Calculated properties

Within AM05, NbSn2 (space group I4/mmm) (remark: doubtful: it includes the strain energy of another functional's geometry) is found to have a formation energy of -0.13 eV per atom.

Within DFT (r2SCAN), Li₃TaO₄ (space group C2/m) is found to have a formation energy of -2.65 eV per atom.

Within DFT (PBEsol), TaAu₂Cu (space group P4mm) is found to have a formation energy of -0.03 eV per atom.

TbIr2B2 (space group Fddd) was studied in PET-OMat-S (machine-learned potential), where its formation energy equals -0.75 eV per atom.

Within DFT (PBEsol), Ca₄Cu₃AgTe₄F₄ (space group I4̄2m) is found to have a formation energy of -1.87 eV per atom.

Within MS0, Sn₆Te₂Se₃ (space group C2) (remark: doubtful: it includes the strain energy of another functional's geometry) is found to have a formation energy of -0.16 eV per atom.

Within SevenNet-0 (machine-learned potential), Mo₃N₂ (space group R3̄m) is found to have a formation energy of -0.38 eV per atom.

YAgIn₅ (space group P4/mmm) was studied in PET-OMAD-S (machine-learned potential), where its formation energy equals -0.25 eV per atom.

La₆SbBi₃As₂ (space group C2) was studied in DFT (PBEsol), where its formation energy equals -1.23 eV per atom.

Within DFT (PBEsol), Ru₅Ni₅IrCo (space group Imm2) is found to have a formation energy of 0.13 eV per atom.

Ta3Ru2Al (space group P4/mmm) was studied in OFR2 (remark: doubtful: it includes the strain energy of another functional's geometry), where its formation energy equals -0.25 eV per atom.

Within DFT (r2SCAN), YIn2Sc3Pd6 (space group Immm) is found to have a formation energy of -0.87 eV per atom.

Cs₂PaF₇ (space group C2/c) was studied in hybrid DFT (HSE06), where its formation energy equals -3.65 eV per atom.

FeNi₂ (space group I4/mmm) was studied in DFT (PBEsol), where its formation energy equals -0.04 eV per atom.

Within DFT-LDA, B20 PtAl (space group P2₁3) (remark: doubtful: it includes the strain energy of another functional's geometry) is found to have a formation energy of -1.07 eV per atom. In experiments on it, the formation enthalpy is -199.9 kJ/mol (quoted from the de Boer and Pretorius compilations).

Be2Cd2SnPb3As8 (space group C2) was studied in PET-OMAD-S (machine-learned potential), where its formation energy equals 0.02 eV per atom.